We ran DFT (PBE) on Li<sub>3</sub>PrBi<sub>2</sub> (P-3m1) (remark: 4f moments left out) and found that its total magnetic moment per atom is 0.0 μB per atom.
We ran r2SCAN meta-GGA on V3Ni3BeSi2 (P-62m) and found that its density ρ is 6.27 g cm⁻³, its E<sub>hull</sub> (compound itself excluded from the hull) is 88 meV/atom, its cohesion energy is 5.02 eV atom⁻¹ and its D(E<sub>F</sub>) is 0.65 per eV per atom.
We ran r2SCAN meta-GGA on ThIrGe<sub>3</sub> (I4mm) and found that its theoretical bandgap energy is 0.0 eV.
We ran r2SCAN meta-GGA on Ba<sub>3</sub>Mn<sub>2</sub>O<sub>8</sub> (R-3m) and found that its V/N is 16 A^3/atom. Experimentally, it has a volume of 15.53 Å³/atom (295 K, diffraction).